Simulation summary

* Bi7Ge8TaTe20 (space group #8): r2SCAN+rVV10 shear modulus 19 GPa, Young's modulus 47 GPa
* Nb5Si3 (space group I4/mcm), (112) surface, slab: large: RPBE adsorption energy of H by RPBE -1.02 eV
* Cr2AlB2 (space group Cmmm): r2SCAN meta-GGA bulk modulus 206 GPa
* MnF3 (space group #15): r2SCAN+rVV10 volume 12.1 Å³ per atom [observed: volume 12.55 Å³/atom (diffraction)]
* SnSe2 (space group #43): r2SCAN+rVV10 bulk modulus 16 GPa
* Ti3Nb13 (space group Amm2), (031) surface: r2SCAN meta-GGA surface energy 2.26 J/m²
* Ge3Si (space group #115), magnesium interstitial (Mg_{i}): a hydrogen-like model (on r2SCAN's band mass) (remark: a hydrogen-like estimate) defect's donor level, below the conduction-band bottom 0.01 eV, defect's deepest level, from the nearer band edge 0.03 eV
* Ti2Ge (space group #194): r2SCAN+rVV10 largest atomic moment 0.39 μB, magnetisation 0.00 T, size of the spin polarisation at Fermi level 0.00 %, lead of parallel spins over the best other order -6 meV per magnetic atom